Computed values

formula; symmetry; case; measured; method; remark; result
Ge2LaNi2Zr; P-3m1; (11-20) facet, 8.3 Å thick film; -; PBEsol; -; specific surface energy 1.75 J/m2
monoclinic KLuO8W2; -; V_O⁰ center (site 3 of 4), 48-atom host supercell; -; r²SCAN; -; maximum host-atom displacement 0.449 Å
AlFeIrMn; R3m; Co_Fe center, site fraction 1/8; -; PBEsol; doubtful; "a-axis length 4.116 Å; lattice parameter c 10.11 Å; mean distance between the dopant and its 8 nearest neighbours 2.526 Å; change in cell volume per atom 0.176 %"
AgHfZr; P4/mmm; (110) facet, 9.0 Å thick film; -; PBEsol; -; electron work function 3.82 eV
Ga3Rh2RuSc3; P-62m; V_Sc⁰ center, 27-atom host supercell; -; r²SCAN; -; "mean outward relaxation of the nearest neighbours around the defect -0.056 Å; maximum host-atom displacement 0.122 Å"
CdGa2GeO6; C2/c; -; -; r2SCAN+D3(BJ); doubtful: it includes the strain energy of another functional's geometry; E_f -1.83 eV/atom
Al6CuNiRh4; C2/m; -; -; MS-PBEl; doubtful: the cells may differ in a second way, such as a distortion that only some of them made, so their differences needn't come from the stated change; density of states within about 0.4 eV of the Fermi energy 0.377 states/eV per atom
Ba2SiSSe3; P21/m; neutral Ba vacancy (11-fold site), 28-atom cell, from the pure elements; -; HSE06; doubtful: it includes the strain energy of another functional's geometry; formation energy E_f 7.74 eV
Ag5Pt2; -; thin film exposing the (100) face, thickness ≈ 9 Å, indexed as {310} in the underlying cubic cell, Li substituted for the outermost Ag; -; PBEsol; -; electron work function 4.56 eV
BrF3RbSb; P-1; (010) facet, 6.8 Å thick film; -; HSE06; -; "average nearest-neighbor distance ⟨dNN⟩ 2.268 Å; film thickness t from the outermost nuclear positions 4.866 Å; separation of the closest pair of atoms 1.922 Å"
AlMgNiRu; F-43m; (110) facet, 8.4 Å thick film; -; optB88-vdW; doubtful: it includes the strain energy of another functional's geometry; specific surface energy 1.97 J/m2
C2NTi9Zn3; P-3m1; -; -; r2SCAN+D3(BJ); -; "density of states within about 0.4 eV of the Fermi energy 0.588 states/eV per atom; Ti3ZnN–Ti3ZnC mixing energy (Pm-3m endmembers as reference) -1.994 meV per atom"
CaF6Ti; C2/m; -; -; SCAN+rVV10; -; theoretical lowest direct bandgap 5.485 eV
BCa2N; C2/m; -; -; MS0; -; density of states within about 0.4 eV of the Fermi energy 0.294 states/eV per atom
CoCuIn2; P4/mmm; In_Co⁰ center, vs. pure elements, 32 atoms/cell; -; r2SCAN+rVV10; doubtful: it includes the strain energy of another functional's geometry; formation energy E_f 1.66 eV
Ag2Ti; P6/mmm; (10-11) facet, 6.7 Å thick film; -; PBEsol; -; electron work function 4.52 eV
Ge4Ni3; C2/m; (001) facet, 14.0 Å thick film; -; HSE06; doubtful: it includes the strain energy of another functional's geometry; specific surface energy 1.25 J/m2
2H-S2Ta; -; O_S center, site fraction 1/16; -; optB86b-vdW; doubtful: the cells may differ in a second way, such as a distortion that only some of them made, so their differences needn't come from the stated change; density of states within about 0.4 eV of the Fermi energy 0.612 states/eV per atom
CN4Ti8; P-4m2; Mn_Ti center (site 1 of 4), site fraction 1/16; -; MACE-MPA-0 (machine-learned potential); -; ΔE_sub 2.01 eV
La3YNi4O10; Pm; -; -; HSE06; -; E_f -2.52 eV/atom
BeS2Se2Zn3; R3m; -; -; SG4; -; electron band mass 0.16 m0
FInO3Se; P21/m; -; -; HSE03; -; theoretical band-gap energy 4.16 eV
SrGe2I6; C2/m; sheet, 1 layer; -; HSE06; -; electron affinity (EA) 3.52 eV
Hf2MoPt; Fm-3m; -; -; LAK; -; density of states within about 0.4 eV of the Fermi energy 0.328 states/eV per atom
Ba2PdPt3Zn4; P-4m2; V_Zn⁰ center (site 2 of 3), 30-atom host supercell; -; r2SCAN+SOC; -; density of states within about 0.4 eV of the Fermi energy 0.303 states/eV per atom
chalcopyrite AlCuS2; -; -; a = 5.323, c = 10.44 Å (chalcopyrite, 298 K); HSE06; -; "a-axis length 5.341 Å; lattice parameter c 10.48 Å"
Ir3Ni7; C2/m; (110) surface, 10.4 Å film; -; r²SCAN; -; electron work function 4.93 eV
Ca2Ir2InSn3; Cm; -; -; r²SCAN; -; separation of the closest pair of atoms 2.712 Å
Be2Hf; P6/mmm; Ga_Be center, site fraction 1/24; -; PBEsol; -; density of states within about 0.4 eV of the Fermi energy 0.555 states/eV per atom
Sc2NiAl4Si2; -; (001) film, about 9 Å thick (on the ordered crystal's own axes), with Hf for the outermost Sc; -; r²SCAN; -; electron work function 3.49 eV
AsLiSn; R-3m; (10-11) facet, 14.4 Å thick film; -; PBEsol; -; specific surface energy 0.40 J/m2
Ti3Al; P63/mmc; -; volume 16.72 Å³/atom (300 K, diffraction); r²SCAN; -; average volume per atom 16.6 Å3/atom